Simulation summary

BaTaNO2 (No. 74) was studied in DFT-HSE06, where its electron band mass equals 0.34 m0.

BaFe4O7 (No. 176) (under uniaxial strain of +1.5% in the [1-100] direction) was studied in DFT-HSE06 (remark: not the ground state), where its mean atomic volume equals 13.5 Å^3/atom. Experiment gives unstrained BaFe4O7 (P63/m) a volume of 13.27 Å³/atom (diffraction).

Within DFT-PBEsol, TaCrGe (No. 189) is found to have a computed energy gap of 0.00 eV.

Within DFT-PBEsol, potassium oxide (K2O) (No. 166) is found to have a density of 2.023 g/cc, a ⟨dNN⟩ of 2.641 Å, a lattice constant a of 4.210 Å, a cell length c of 30.22 Å and a K-site bond length averaged over the 3 nearest neighbours of 2.648 Å. As measured, K2O (phase not stated) has a density of 2.32 g/cm³ (293 K, cubic).